Calculated properties

crystal; symmetry; system; theory; remark; result; observed
HT-LCO; -; -; LDA; without LO-TO splitting; highest phonon wavenumber at q = 0 (without LO–TO splitting) 604 cm^-1; highest zone-centre phonon 595 cm⁻¹ (rhombohedral layered, Raman spectroscopy)
HfZrO4; Pc; +2.4% uniaxial strain along [010]; SCAN; doubtful; effective mass of electrons 2.01 m0; -
Pt₄SiGe₃; No. 6; -1% equibiaxial strain in (010); PBEsol; -; "largest Si–ligand distance in the first coordination shell 2.622 angstrom; perpendicular strain ε⊥ along the (010) normal 1.245 %"; -
CsRbPdHgI₆; No. 129; -; PBE; -; effective mass of electrons 0.51 m0; -
SrAuMnAs₂; No. 119; -; r²SCAN; -; "theoretical density 7.369 g cm⁻³; average nearest-neighbor distance ⟨dNN⟩ 2.767 angstrom; a-axis length 4.180 angstrom; cell parameter along the c axis 12.62 angstrom; mean distance between the gold site and the 4 closest atoms 2.622 angstrom"; -
Cs2CuInI6; Fm-3m; -; PBE; -; V/N 40.9 Å3/atom; -
MnSb₂F₁₂; -; two-dimensional (2D) nanosheet, uniaxially strained in-plane by +0.75%, normal to a shortest lattice vector; HSE03; -; valence band maximum below the vacuum level 9.88 eV; -
Fe₄CoNi; No. 38; +1.5% [010]/[100] shear strain; PBE; -; "average nearest-neighbor distance ⟨dNN⟩ 2.451 angstrom; shortest Co nearest-neighbour distance 2.447 angstrom; largest Co–ligand distance in the first coordination shell 2.901 angstrom"; -